BMg2Pt4 in Cmmm, orthorhombic, -3% biaxial strain in the (001) plane by LDA -> density of electronic states g(E) within roughly 0.2 eV on either side of the Fermi level 0.300 states/eV per atom
Ag4Ga4S6SeTe in P1, triclinic by MS0 (remark: doubtful: it includes the strain energy of another functional's geometry) -> heat of formation -0.46 eV/atom
S2Sc2Te in Immm, orthorhombic by WC -> heat of formation -1.77 eV/atom
C9H9ClO3 in P21, monoclinic, at 1 GPa by HSE06+D3(BJ) -> calculated band-gap energy 4.22 eV
CaGaNO in Pca21, orthorhombic by HSE06 (remark: doubtful) -> reflectivity at 589 nm 11.67 %, 589 nm extinction coefficient 0.000
B2In3N7Sc2 in I4mm, tetragonal by PET-OMat-S (machine-learned potential) -> V/N 11.5 Å³ per atom
Ag2CuAsS4 in Fmm2 by PBEsol -> V/N 20.4 Å³ per atom
C2LuPt in P4/nmm, tetragonal by PET-OMat-S (machine-learned potential) (remark: without LO-TO splitting) -> highest phonon wavenumber at q = 0 (without LO–TO splitting) 1288 cm-1
CoLa2MnO6 in R-3 by MACE-MPA-0 (machine-learned potential) -> V/N 12.3 Å³ per atom
AuSe4W2 in Fd-3m, cubic by r2SCAN (remark: doubtful: the cells may be in different spin or electronic states, so their differences needn't come from the stated change) -> bulk elastic modulus 107 GPa
Cl2H5N in Imm2, orthorhombic by RPA@r2SCAN (remark: doubtful: it includes the strain energy of another functional's geometry) -> heat of formation -0.57 eV/atom
C6H3I2NSe3 in P-1, triclinic by HSE06+D3 -> calculated band-gap energy 0.96 eV
Co2GaV in Pm-3m, cubic by PBEsol -> density of electronic states g(E) within roughly 0.4 eV on either side of the Fermi level 0.918 states/eV per atom, DOS spin polarization near EF 32.89 %, maximum site-projected spin moment 0.817 Bohr magnetons
Pd4RuZn5 in P4/mmm, tetragonal by PET-MAD-S 1.6 (machine-learned potential) -> C44 83.93 GPa, Voigt-Reuss-Hill Poisson ratio ν_VRH 0.400
ZrTiVN3 in P3m1, +0.8% biaxial strain in the (0001) plane by revTPSS -> V/N 10.1 Å³ per atom
PtSe4Ti in P2/m, monoclinic, on the lattice of TiPtS4 by PBEsol+DMFT -> largest local d moment surviving at long times in the paramagnet 0.098 Bohr magnetons, largest instantaneous d-electron local moment 1.487 Bohr magnetons, quasiparticle mass renormalisation 1.082
As3CaW in C2/m, monoclinic, on the lattice of BaWAs3 by r2SCAN -> ⟨dNN⟩ 2.566 Å, mean bond length between the Ca site and its 13 nearest neighbours 3.534 Å
As3Ge2Hg2P in C2, monoclinic, -0.5% biaxial strain in the (001) plane by SG4 -> V/N 24.1 Å³ per atom
BHf4P3 in Pm-3m, cubic, at 4.5 GPa by SCAN -> density of electronic states g(E) within roughly 0.2 eV on either side of the Fermi level 0.327 states/eV per atom
Nb8Ti in I4/mmm, tetragonal by HSE06 -> V/N 17.7 Å³ per atom
MnCoGe in P63/mmc by HSE06 -> magnetization M 1.49 Bohr magnetons per atom [experiment: net moment 0.927 μB/atom]
AuCu2GeTe4 in Fmm2, orthorhombic by LDA -> density of electronic states g(E) within roughly 0.4 eV on either side of the Fermi level 0.441 states/eV per atom
Al9Cu4Rh2 in P-3m1, trigonal by r2SCAN -> heat of formation -0.50 eV/atom
CoCu in Pmma, orthorhombic by PBEsol (remark: without LO-TO splitting) -> highest phonon wavenumber at q = 0 (without LO–TO splitting) 286 cm-1
Ga4InLiSe8 in P-42m, tetragonal by HSE06 -> calculated minimum direct band gap 1.905 eV
CdHg4Se2Te4Zn in C2, monoclinic by HSE06 -> lattice parameter a 21.11 Å, b-axis length 4.964 Å, c-axis length 7.497 Å, ρ 7.210 g/cm^3, ⟨dNN⟩ 2.592 Å, interaxial angle β in the conventional cell 104.8 °
NbZrW2C4 in Imma, Imma order with 62% unlike pairs by HSE06 (remark: doubtful: it includes the strain energy of another functional's geometry) -> heat of formation -0.29 eV/atom
AgAuSn in F-43m by MN15-L -> reflectivity at 589 nm 74.36 %, refractive index at 589 nm 0.934, 589 nm extinction coefficient 3.291, refractive index at 193 nm 0.838, 193 nm extinction coefficient 1.521
Co3Ir in Imm2, orthorhombic, -1.6% biaxial strain in the (001) plane by MACE-MPA-0 (machine-learned potential) -> elastic strain energy 9.265 meV per atom, average in-plane stress (σxx + σyy)/2 (tensile > 0) -8.012 GPa
BeCuGaSe3 in Cc, monoclinic, +1% biaxial strain in the (001) plane by r2SCAN -> V/N 20.5 Å³ per atom
CoGe3Ni3Zr2 in Amm2, orthorhombic by PBEsol -> V/N 13.9 Å³ per atom
AgLa4PdSn8 in Cm, monoclinic by MACE-MPA-0 (machine-learned potential) -> heat of formation -0.66 eV/atom